Computed values

At the PET-OMat-S (machine-learned potential) level, AlRhCu2Ni2 (Imm2) shows a Voigt–Reuss–Hill shear modulus of 50.80 GPa, an E_VRH of 138.5 GPa, a ν (Hill average) of 0.363, a v_L (polycrystal) of 5.315 km s⁻¹, a transverse elastic wave velocity in the polycrystal of 2.462 km s⁻¹ and a Debye temperature Θ_D from the average sound velocity of 357.0 K.
At the HSE06 level, In7P5As2 (I-4m2) (+3% biaxial strain in the (100) plane) shows a computed direct gap E_g,dir of 0.594 eV.
According to TPSS, B2 MgLa (Pm-3m) has a heat of formation of -0.11 eV atom⁻¹. In experiments on MgLa (Pm-3m), the formation enthalpy is -5.7 kcal/mol (298 K).
At the r2SCAN level, PtAuAg2 (R-3m) (uniaxial strain ε = +2.4% along [0001]) shows a DOS near E_F (about ±0.2 eV) of 0.331 states/eV per atom, a ⟨v_F⟩ of 10.10 10⁵ m/s and a tension-positive uniaxial stress of 3.307 GPa.
According to PBEsol, Zr5CrN6 (C2/m) (lattice fixed to that of Ti5CrN6) has a DOS near E_F (about ±0.4 eV) of 0.427 states/eV per atom.
At the r2SCAN level, NbIr (P2/m) shows a reflectance R at λ = 589 nm of 55.66 %, a refractive index n (λ = 589 nm) of 3.681, an optical constant k at λ = 589 nm of 3.361, a refractive index n (λ = 193 nm) of 1.439 and an optical constant k at λ = 193 nm of 2.839.
According to r2SCAN, CsSnBiBr6 (P312) has an elastic stiffness coefficient c11 of 17.01 GPa, an elastic stiffness coefficient c12 of 14.21 GPa, an elastic stiffness coefficient c13 of 8.05 GPa, an elastic stiffness coefficient c33 of 8.07 GPa and an elastic stiffness coefficient c44 of 4.79 GPa.
At the PBEsol level, CrPt4Ni3 (I4/mmm) (uniaxial strain ε = -2.4% along [001]) shows a DOS near E_F (about ±0.2 eV) of 1.462 states/eV per atom, a spin polarization P close to the Fermi level of 2.00 %, a largest local spin magnetic moment μ_spin of 2.094 μ_B, a magnetocrystalline anisotropy energy E_MCA (positive favors an easy axis) of -0.296 meV atom⁻¹, a magnetocrystalline anisotropy energy per unit volume (positive values favor an easy axis) of -3.681 MJ/m³ and a μ_orb of the most magnetic element of 0.073 μ_B.
According to r2SCAN, TaMoSi2C4 (P3m1) (P3m1-type order, 20% pairs of dissimilar atoms) has a lattice constant a of 3.149 Å, a lattice constant c of 11.04 Å, a mass density of 6.679 g/cc and an average nearest-neighbor distance of 1.952 Å.
According to PBEsol, FeCo2B (Pnma) (under biaxial strain of +1% in the (100) plane) has a computed bandgap of 0.00 eV.
According to MACE-MPA-0 (machine-learned potential), Hf5Rh (C2/m) has a compression modulus of 137 GPa.
According to HSE06, Sr3N2 (C2/m) (uniaxial strain ε = -3% along [100]) has a computed bandgap of 1.64 eV.
At the TM level, B8P6SbAs (Amm2) (uniaxial strain ε = -3.6% along [001]) shows a harmonic mean of the directional hole effective masses of 0.390 m₀.
At the HSE06 level, Fe4Pt3Pd (Pmmm) shows a heat of formation of -0.52 eV atom⁻¹.
At the PBE0 level, ordered CdS0.5Se0.25Te0.25 (P3m1) shows a computed direct gap E_g,dir of 1.325 eV.
At the PET-OMat-S (machine-learned potential) level, Sc4WMn5 (P4/mmm) shows a compression modulus of 76 GPa.
According to MACE-MPA-0 (machine-learned potential), Ti4Co (Ibam) has a volume of 15.4 Å^3/atom.
According to r2SCAN, Ba2Sr2Zn (I4/mmm) (+0.75% uniaxial strain along [100]) has a volume of 48.9 Å^3/atom.
According to PBEsol, Pb3Hg2S2Te3 (Cm) has a heat of formation of -0.25 eV atom⁻¹.
At the r2SCAN level, Ca2H3Br (P-3m1) shows a computed bandgap of 2.12 eV.
According to LDA, FeNiB2 (Amm2) has a DOS near E_F (about ±0.2 eV) of 0.533 states/eV per atom, a ⟨v_F⟩ of 2.527 10⁵ m/s, a spin polarization P close to the Fermi level of -5.10 % and a largest local spin magnetic moment μ_spin of 0.710 μ_B.
According to TASK, CuAu-I ordered In0.5Ga0.5As has a computed bandgap of 0.81 eV. When In0.5Ga0.5As (alloy, F-43m) is measured, the band gap is 0.75 eV.
At the SCAN level, tetragonal InTe (I4/mcm) shows a median ħω of optical transitions of 3.141 eV.
According to rVV10+U, YUO4 (P4/mmm) (under biaxial strain of +2.4% in the (001) plane) has a volume of 13.7 Å^3/atom.
According to r2SCAN, AuNiCo6In4 (P3m1) has a heat of formation of 0.15 eV atom⁻¹.
According to LDA, Li3VO4 (P2/c) (-1% uniaxial strain along [010]) has a computed bandgap of 2.29 eV. Experiment gives unstrained Li3VO4 (Pmn21) an optical gap of 3.87 eV (single crystal, UV-visible transmission edge).
According to GW (G₀W₀@r2SCAN), Ga2TeSe (P3m1) (P3m1 order with 33% unlike pairs) has a computed bandgap of 1.28 eV. When GaTe0.5Se0.5 (alloy, monoclinic, C2/m) is measured, the band gap is 1.8 eV (nanostructure, photoluminescence).
At the r2SCAN level, Mn3S2Te (P63mc) (on the lattice of Mg3S2Te) shows a net magnetic moment μ of 2.50 μB per atom.
At the PBEsol level, TiSiGe (P2/c) (under biaxial strain of -1.5% in the (010) plane) shows a DOS near E_F (about ±0.4 eV) of 0.369 states/eV per atom, a ΔE vs. the undeformed cell of 6.754 meV atom⁻¹ and a ⟨σ_∥⟩ (tension positive) of -5.099 GPa.
At the PBEsol+DMFT level, Y4PdAu2Zn (R-3m) shows a largest lasting magnetic moment of any d shell in the paramagnetic regime of 0.007 μ_B, a maximum instantaneous local moment of a d shell of 0.729 μ_B and a quasiparticle mass enhancement factor m*/m_b of 1.001.
According to PBEsol, IrRh5Al8 (P2/m) (under biaxial strain of +0.75% in the (001) plane) has a DOS near E_F (about ±0.4 eV) of 0.430 states/eV per atom, a ΔE vs. the undeformed cell of 1.481 meV atom⁻¹ and a ⟨σ_∥⟩ (tension positive) of 2.136 GPa.
According to r2SCAN, Mn4Co2GaSi (P-4m2) (under biaxial strain of +1.2% in the (001) plane) (remark: doubtful: the run may have ended in a false, metastable or unconverged electronic or spin state) has a net magnetic moment μ of 1.82 μB per atom.